First-principles data

Formula; Space group; Case; lab value; Theory; Remark; Result
tetragonal Ruddlesden-Popper Hf2Sr3O7; I4/mmm, no. 139; -; -; r²SCAN; -; "volumetric mass density 6.891 g/cc; average distance from each atom to its closest neighbor 2.187 angstrom; a-axis lattice constant 4.108 angstrom; c 20.90 angstrom; mean distance d_avg of the 6 nearest atoms from the Hf site 2.061 angstrom"
trigonal Sc2GaH9; P-3m1, no. 164; -; -; PET-OMat-S (machine-learned potential); -; lowest optical phonon frequency at Γ (imaginary shown as negative) -469.9 cm^-1
orthorhombic Sn4Pd; Ccce, no. 68; -2.25% biaxial strain in the (100) plane; unstrained Sn4Pd (Ccce): volume = 23.55 Å³/atom (diffraction); PET-OMat-S (machine-learned potential); -; V/N 24.3 Å^3/atom
monoclinic VNbTiSi6; P2, no. 3; -; -; PET-OMat-S (machine-learned potential); -; formation energy -0.51 eV atom⁻¹
Zn5HgS3Te3; P3m1; -; -; r²SCAN; -; "volumetric mass density 5.552 g/cc; average distance from each atom to its closest neighbor 2.469 angstrom; a-axis lattice constant 4.132 angstrom; c 20.36 angstrom; mean distance d_avg of the 4 nearest atoms from the Zn site 2.534 angstrom"
hexagonal ZnPbK2As2; P-6m2, no. 187; -; -; PBE+D3; doubtful; N(E) within ~0.2 eV of E_F 0.385 states/eV per atom
cubic Ga3AlAs4; P-43m, no. 215; on the lattice of AlIn3As4; -; PET-OMAD-S (machine-learned potential); -; lowest optical phonon frequency at Γ (imaginary shown as negative) 81.57 cm^-1
hexagonal Pd6Ge2Si; P-6, no. 174; -3.6% biaxial strain in the (0001) plane; -; r²SCAN; -; V/N 14.6 Å^3/atom
ReSeTe; -; sheet; -; GGA-PBE; -; N(E) within ~0.2 eV of E_F 0.329 states/eV per atom
SnVS4; -; 2D sheet, +2% uniaxial strain in its plane, at right angles to a shortest lattice vector; -; GGA-PBEsol; -; net spin moment 0.11 μB per atom
tetragonal Al2YScN4; P4/mmm, no. 123; on the lattice of ScInAl2N4; -; SCAN; -; calculated min. direct gap 0.720 eV
hexagonal Ta5P6; P6_3/mcm, no. 193; -; -; SevenNet-0 (machine-learned potential); -; V/N 16.8 Å^3/atom
monoclinic GeSi2N4; Pm, no. 6; at 3 GPa; -; GGA-PBEsol; -; directional harmonic mean hole mass ⟨1/m_h*⟩⁻¹ 1.145 mₑ
orthorhombic Mg7S3Se2Te2; Imm2, no. 44; -; -; SevenNet-l3i5 (machine-learned potential); -; "G_H 17.40 GPa; Hill-averaged Young's modulus 45.96 GPa"
cubic FeDyLi12; Fm-3c, no. 226; -; -; GGA-PBE; -; formation energy 0.18 eV atom⁻¹
MnRh3B2C2; P-6m2; +2.4% uniaxial strain along [0001]; -; PW91; -; N(E) within ~0.2 eV of E_F 0.289 states/eV per atom